Simulation summary

MnS [R-3m] by LDA → largest spin moment on one atom 4.120 μB; vs experiment: MnS (α, Fm-3m): ordered moment 5 μB (for Mn, 4.2 K)
Ni2Cl3Br [C2/m], sheet, 2 layers by rev-vdW-DF2 → largest spin moment on one atom 1.425 μB
CrSiTe3 [R-3] by HSEsol → largest spin moment on one atom 3.423 μB; vs experiment: ordered moment 2.8 μB (rhombohedral van der Waals layered, single crystal, for Cr, 2 K, isothermal magnetization)
Mn2CoAu(110) surface [P4/mmm], film thickness 6.3 Å by PBEsol (remark: not the ground state; doubtful: differences from other cells or methods may come from unequal k-meshes, smearings or other settings) → largest spin moment on one atom 3.552 μB
MnNiCl2I2 [Cm], sheet, 2L by rev-vdW-DF2 → largest spin moment on one atom 4.350 μB
HfZrO4 [Cmmm], neutral Hf vacancy, 24-atom cell by r2SCAN → largest spin moment on one atom 0.620 μB
Li6O2ClBr [P4/mmm], Mg substituting for Li (site 2 of 3), 1 in 18 by r2SCAN (remark: doubtful: differences from other cells or methods may come from unequal k-meshes, smearings or other settings) → largest spin moment on one atom 0.046 μB
HfC [P6_3mc], point defect N_C (4-fold site), 1 in every 16 substituted by r2SCAN → largest spin moment on one atom 0.057 μB
tetragonal BaTiO3 [P4mm], neutral Ti interstitial, under -1% of biaxial strain in the (001) plane, 40-atom cell by PBEsol → largest spin moment on one atom 0.937 μB
SrYTiB2O7 [R3] by PBEsol → largest spin moment on one atom 0.789 μB
WS3 [Pm-3m], vanadium at the W position, 1 in every 8 substituted by PBEsol → largest spin moment on one atom 0.042 μB
EuCo2As2(101) surface [I4/mmm], film thickness 11.1 Å by PBEsol → largest spin moment on one atom 6.520 μB
EuPbTe2 [R-3m] by PBEsol → largest spin moment on one atom 7.041 μB
Tl2VCS(11-20) surface [P-6m2], film thickness 6.9 Å by HSE06 → largest spin moment on one atom 1.181 μB
hexagonal Rb3Sb [P63/mmc], Se substituting for Sb, 1 in 6 by HSE06 → largest spin moment on one atom 0.006 μB
TiO2 [Pnma], N substituting for O (2-fold site), 1 in 16 by PBE → largest spin moment on one atom 0.558 μB